{"compound": "trigonal Hf₆C₄S₃", "space_group": "P3m1, no. 156", "method": "DFT (r2SCAN)", "net spin moment [μ_B/atom]": 0.00}
{"compound": "trigonal Ti₆O", "space_group": "P-31c, no. 163", "system": "(11-23) surface", "method": "DFT (r2SCAN)", "γ_surf [J/m²]": 2.23}
{"compound": "triclinic Tb₁₄As₄Se₁₅", "space_group": "P1, no. 1", "method": "r2SCAN+rVV10", "density ρ [g/cm³]": 6.69}
{"compound": "Zr16Cd5Ga5N8", "space_group": "P-6m2", "method": "DFT (r2SCAN)", "net spin moment [μ_B/atom]": 0.00}
{"compound": "tetragonal NaY₂Al₃Hf₂O₁₂", "space_group": "I4₁/acd, no. 142", "method": "an estimate of Ce³⁺'s light (PBEsol ΔSCF and a learned potential's force constants)", "estimated ΔE_Stokes(Ce³⁺) [eV]": 0.19, "est. emission FWHM per band (Ce³⁺ doublet, 300 K) [meV]": 185}
{"compound": "orthorhombic Tl₃In₂AlCl₁₈", "space_group": "P2₁2₁2, no. 18", "method": "DFT (r2SCAN)", "cell volume per atom [Å^3/atom]": 29.0}
{"compound": "tetragonal Cd₄BeS₅", "space_group": "I-4, no. 82", "method": "r2SCANh", "net spin moment [μ_B/atom]": 0.00}
{"compound": "rhombohedral Li₄IrPtGa₂", "space_group": "R3m, no. 160", "system": "(0001) surface", "method": "DFT (r2SCAN)", "γ_surf [J/m²]": 0.74}
{"compound": "rhombohedral Sn₅Se₉", "space_group": "R-3m, no. 166", "method": "hybrid DFT (HSE06)", "computed minimum direct energy gap [eV]": 0.21}
{"compound": "monoclinic Ni₁₂In₆TaTe₁₂", "space_group": "P2₁/m, no. 11", "method": "hybrid DFT (HSE06)", "computed Eg [eV]": 0.00}
{"compound": "monoclinic La₆Ac₂O₁₀NF", "space_group": "Pm, no. 6", "system": "(102) surface", "method": "DFT (r2SCAN)", "electron affinity χ from a semilocal functional [eV]": 0.79, "ionisation potential from a semi-local functional [eV]": 3.82}
{"compound": "Hf2Al4C5", "space_group": "R-3m", "method": "hybrid DFT (HSE06)", "density ρ [g/cm³]": 6.72, "E_hull (compound itself excluded from the hull) [meV/atom]": 27}